With HSE06, we obtain for the copper scandium aluminum telluride CuSc$_{4}$AlTe$_{8}$ (P-42m) (lattice fixed to that of CuIn$_{4}$AlTe$_{8}$) a theoretical E$_{g}$ of 1.8 eV.

Calculations on H3BOF4 (P-1) (at 1.5 GPa) with HSE06+D3(BJ) yield a theoretical E$_{g}$ of 10.4 eV.

With r2SCAN, we obtain for cubic magnesium silicide a theoretical E$_{g}$ of 0.4 eV. Experimentally, Mg2Si (Fm-3m) has a band gap of 0.77 eV (extrapolated to 0 K).

With HSE06, we obtain for HgPbSeTe (P-6m2) (lattice fixed to that of SnHgSeTe) a theoretical E$_{g}$ of 0.0 eV.

With HSE06, we obtain for the rubidium indium thallium selenide RbIn$_{2}$TlSe$_{4}$ (P-6m2) ((10-10) biaxial strain, ε = +1%) a theoretical E$_{g}$ of 1.4 eV.

With HSE06, we obtain for HfSn$_{2}$GeAs$_{4}$ (Cm) a theoretical E$_{g}$ of 0.7 eV.

Calculations on ZnMgCdSSe$_{2}$ (Cc) (ε_[010] = -1.5%, uniaxial) with DD-r2SCANH yield a theoretical E$_{g}$ of 3.3 eV.

Calculations on thallium arsenic selenide (R3m) (external pressure of 1 GPa) with HSE06 yield a theoretical E$_{g}$ of 1.1 eV. In the lab, Tl3AsSe3 (R3m) at ambient pressure shows a band gap of 1.3 eV.

With WC, we obtain for Ga2AlAs3 (P3m1) (+3.6% biaxial strain in the (0001) plane) (remark: doubtful: the gap is so narrow that the bands may be crossed or inverted) a theoretical E$_{g}$ of 0.1 eV.

Calculations on the indium gallium sulfide InGaS$_{3}$ (Cmc2$_{1}$) ((010) biaxial strain, ε = -1.5%) with r2SCAN+D3(BJ) yield a theoretical E$_{g}$ of 2.5 eV. In the lab, unstrained InGaS3 (P61) shows a band gap of 2.73 eV (imaging spectroscopic ellipsometry).

With HSE06, we obtain for the calcium magnesium germanide CaMgGe (Pnma) (lattice fixed to that of CaMgSi) a theoretical E$_{g}$ of 0.3 eV.

With HLE17, we obtain for Ta$_{3}$Ge$_{2}$Sn (P3m1) a theoretical E$_{g}$ of 0.0 eV.

With HSE06, we obtain for the cesium rubidium sulfide CsRbS (F-43m) a theoretical E$_{g}$ of 2.9 eV.

Calculations on BeCdSn2As4 (I-42m) with PBEsol yield a theoretical E$_{g}$ of 0.0 eV.

With HISS, we obtain for the Ti-Pd-Al compound Ti$_{2}$PdAl$_{3}$ (R-3m) a theoretical E$_{g}$ of 0.0 eV.

Calculations on the Au-Zn compound AuZn$_{5}$ (P-62m) with HISS+SOC yield a theoretical E$_{g}$ of 0.0 eV.